Calculated properties

At the LDA level, Al2B4N3As3 (space group Amm2) (on the lattice of Ga2B4N3As3) shows a direction-averaged hole mass m_h (harmonic mean) of 0.389 m_e. At the rev-vdW-DF2 level, Se2Te (space group C2) shows a theoretical bandgap energy of 0.2 eV. At the r²SCAN+rVV10 level, SnPSe (space group Pnna) shows a distance from Sn to its farthest first-shell neighbor of 2.571 Å. At the LAK level, Au2RuMg3 (space group P4/mmm) shows a density of states within about 0.2 eV of the Fermi energy of 0.440 states/eV per atom. According to PET-OMAD-S (machine-learned potential), Li2SiSe3 (space group Cmc21) has a bulk elastic modulus of 31 GPa. At the r2SCAN level, Al7MgSr2 (space group P-4m2) shows a bulk elastic modulus of 55 GPa. According to PBEsol, Fe2Ir7 (space group P-31m) (remark: not the ground state; without LO-TO splitting) has a highest Γ-point phonon frequency of 255 cm^-1. At the BEEF-vdW level, NiVGe (space group P-62m) shows a density of states within about 0.2 eV of the Fermi energy of 0.777 states/eV per atom, a spin polarization near E_F of 12.21 % and a maximum spin magnetic moment on a single atom of 1.096 μ_B. At the r2SCAN level, Pt2V2TiTa3 (space group I4mm) shows a cell volume per atom of 16 A^3/atom. Measurements on unstrained Cu2CdGeS4 (Pmn21) find a band gap of 2.04 eV (powder, external quantum efficiency edge). At the r2SCAN level, wurtzite-stannite copper cadmium germanium sulfide (space group Pmn21) (+1% biaxial strain in the (010) plane) shows a theoretical minimum direct energy gap of 0.763 eV. At the AM05 level, Ni2RhSc3Ge3 (space group Amm2) (+6.75% shear strain between [001] and [010]) shows a theoretical bandgap energy of 0.0 eV. At the rev-vdW-DF2 level, ZnAs2Te (space group R3m) shows a bulk elastic modulus of 49 GPa. Measurements on PtSrGe3 (I4mm) find a = 4.486, c = 10.136 Å (BaNiSn3 type, powder, X-ray Rietveld refinement). At the r2SCAN level, PtSrGe3 (space group I4mm) shows an a-axis lattice constant of 4.514 Å, a unit-cell edge length c of 10.11 Å, a D_calc of 8.071 g/cm³, a mean nearest-neighbour (NN) spacing of 2.665 Å, a d_min(Ge–first shell) of 2.479 Å and a distance from Ge to its farthest first-shell neighbor of 2.695 Å. At the rev-vdW-DF2 level, Ti2HfS2Se4 (space group P3m1) (on the lattice of HfZr2S2Se4) (remark: doubtful: a control may not isolate what it is meant to, or may not be quite as described) shows a Voigt–Reuss–Hill shear modulus of 17.65 GPa, a Young's modulus E in the Hill approximation of 40.70 GPa, an elastic stiffness c11 of 85.68 GPa, an elastic stiffness c12 of 14.13 GPa, an elastic stiffness c13 of 2.46 GPa and an elastic stiffness c44 of 8.70 GPa. According to r²SCAN+D3(BJ), zirconium disulfide (space group P63mc) has a Voigt–Reuss–Hill shear modulus of 22.64 GPa, a Young's modulus E in the Hill approximation of 56.53 GPa, an elastic stiffness c11 of 141.5 GPa, an elastic stiffness c12 of 28.90 GPa and an elastic stiffness c13 of 9.42 GPa. According to HSE06, Cu3NiPt2 (space group C2/m) has a density of states within about 0.2 eV of the Fermi energy of 0.341 states/eV per atom.